Compound	Space group	System	experimental value	Theory	Result
zinc blende ZnSe (110) surface	-	10.1 Å film	ionisation energy 6.82 eV ((110) face)	GGA-PBE	ionization energy 5.69 eV
ordered Hf₀.₂₅Ti₀.₇₅O₂	#6	-	-	GGA-PBE	calculated widest band gap in the vicinity of the Fermi level 2.919 eV; calculated energy of the lowest unoccupied state relative to the highest occupied state 2.919 eV
LaNiBP	P4/nmm	(100) surface, 10.1 Å film	-	GGA-PBEsol	vacuum work function 3.51 eV
ordered GaTe₀.₅S₀.₅	#187	neutral Gaᵢ defect, under +1.5% of biaxial strain in the (0001) plane (on the ordered crystal's own axes), 32-atom cell, from the pure elements	-	PBE+D3(BJ)	formation energy E_f 1.02 eV